First-principles data

AgP2BiSe6, atomically thin sheet / hybrid DFT (HSE06) (remark: doubtful) / VBM depth below vacuum: 6.44 eV
K2NiF4 (I4/mmm), neutral Ni vacancy, 28-atom cell / WC / total magnetic moment per cell: 0.000 Bohr magnetons / maximum local spin moment: 1.366 Bohr magnetons
(10-11)-oriented PdNi4 surface (R-3m), d_slab = 4.4 Å / DFT (PBEsol) / surface energy: 2.37 J/m2
HfS3 (P21/m), sheet, 2 layers / PBE+D3(BJ) / cleavage energy: 0.42 J/m2
(11-20)-oriented HgZnSeTe surface (R3m), d_slab = 8.8 Å / CHGNet 0.3.0 (machine-learned potential) / surface energy: 0.07 J/m2
K4HgAsP (R3m) / PET-MAD-S 1.6 (machine-learned potential) / vt (polycrystal): 1.565 km/s / θD from elastic constants: 156.8 K
CrMoCN (P3m1) / DFT (PBE) (remark: doubtful) / N(E) within ~0.2 eV of EF: 0.506 states/eV per atom / Fermi velocity averaged over the Fermi surface: 4.002 10⁵ m/s / Voigt–Reuss–Hill shear modulus: 226.6 GPa / polycrystalline Young's modulus (Hill): 555.8 GPa / single-crystal elastic constant C11: 569.9 GPa / single-crystal elastic constant C12: 195.0 GPa
gamma-CuI (F-43m), iodine-site bromine (Br_{I}), substitution level 1/16 / PBEsol+D3(BJ) / calculated largest Eg near the Fermi energy: 0.705 eV / calculated gap between the highest occupied and lowest unoccupied levels: 0.705 eV [lab value: undoped CuI (F-43m): band gap = 2.95 eV (298 K)]
YScTa2O8 (P2) / r2SCAN+D3(BJ)-ATM / atomic volume: 12.1 Å³/atom
AlSe (C2/m), sheet, 4 layers / DFT (LDA) / electron affinity (EA): 3.88 eV
TiTaSiGe (Pmmn), (100) surface, 3.6 Å film / DFT (PBE) / N(E) within ~0.2 eV of EF: 0.806 states/eV per atom
(11-20)-oriented ordered AlP0.5As0.5 surface (R3m), d_slab = 5.9 Å / DFT (PBE) / electron affinity (EA): 5.13 eV
rock-salt NaBr (Fm-3m), Hg substituting for Na, 1 in 16 / PBE+D3(BJ) (remark: doubtful: it includes the strain energy of another functional's geometry) / substitution energy E_sub: 3.39 eV
(11-20)-oriented TlSbTe2 surface (R-3m), d_slab = 11.2 Å / DFT (PBE) / work function φ: 4.27 eV
SnGeBi4Se8 (Cm) / rev-vdW-DF2 / ΔEf: -0.36 eV atom⁻¹
RuIr (P-6m2), (11-20) surface, 9.5 Å film / DFT (PBE) (remark: doubtful) / N(E) within ~0.2 eV of EF: 1.340 states/eV per atom
WMo3SeTe7 (P3m1) / hybrid DFT (HSE06) / calculated largest Eg near the Fermi energy: 0.924 eV / calculated gap between the highest occupied and lowest unoccupied levels: 0.924 eV
(1 0 0)-oriented VCrPt4 surface (C2/m), d_slab = 8.4 Å / DFT (PBE) (remark: not the ground state) / N(E) within ~0.2 eV of EF: 0.926 states/eV per atom / spin polarization around the Fermi energy: 25.67 % / maximum local spin moment: 3.062 Bohr magnetons
Sr2ZrTiO6 (I4/m) / DFT (PBEsol) / atomic volume: 12.7 Å³/atom
(0 1 0)-oriented chalcostibite CuSbS2 surface, d_slab = 9.6 Å / PW91 / electron affinity (EA): 4.34 eV [lab value: CuSbS2 (Pnma): electron affinity = 3.43 eV (XPS)]
Bi2Sb4Te6Se3, atomically thin sheet / hybrid DFT (HSE06) / VBM depth below vacuum: 5.52 eV
YScAl2N4 (Pmmm) / PBE+D2 (remark: doubtful: the cell and its end members may not have kept one structure) / mixing enthalpy with respect to Pmmm YSc3N4 and Pmmm YAl3N4: 143.0 meV atom⁻¹
HfSSe (P2_1/m), atomically thin sheet, 2-layer-thick film / PBE+D3(BJ) / electron affinity (EA): 5.10 eV
GeSSe (Cc), selenium-site antimony (Sb_{Se}), Sb doping level: 8.33% / HSE06@PBE / calculated gap between the highest occupied and lowest unoccupied levels: 0.975 eV / total magnetic moment per cell: 1 Bohr magnetons / maximum local spin moment: 0.234 Bohr magnetons
CoPtNi (P2/m) / PET-OMat-S (machine-learned potential) / lowest q = 0 optical phonon frequency ν_opt (minus sign if imaginary): 69.94 cm⁻¹
W2Mo2Se7Te (Cm), tellurium-site bismuth (Bi_{Te}), substitution level 1/4 / hybrid DFT (HSE06) / calculated largest Eg near the Fermi energy: 0.734 eV / calculated gap between the highest occupied and lowest unoccupied levels: 0.488 eV / total magnetic moment per cell: 1 Bohr magnetons / maximum local spin moment: 0.268 Bohr magnetons
(0 1 0)-oriented ordered Ta0.5Nb0.5P surface (Cm), d_slab = 5.0 Å / DFT (r2SCAN) (remark: doubtful: it includes the strain energy of another functional's geometry) / surface energy: 2.88 J/m2
(11-20)-oriented NiAs-type PtSb surface (P6_3/mmc), d_slab = 10.6 Å / DFT (PBE) / work function φ: 4.62 eV
χ-WCo3 / PET-OMat-S (machine-learned potential) / atomic volume: 11.5 Å³/atom [lab value: volume = 11.69 Å³/atom (diffraction)]
AgCuBr2 (R3m), silver-site mercury (Hg_{Ag}), substitution level 1/7 / DFT (PBE) / a-axis lattice constant: 4.194 angstrom / unit cell dimension c: 21.44 angstrom / doped-site bond distance d_avg, averaged over the 4 nearest neighbours: 2.892 angstrom / change in cell volume per atom: 0.773 %
B6P (R-3m), neutral boron self-interstitial (B_{i}), 28-atom host supercell, P-rich regime / PET-OMat-S (machine-learned potential) / E_form: 4.28 eV
SiC2 (P-3m1), (10-11) surface, 11.9 Å film / DFT (PBEsol) / surface energy: 2.14 J/m2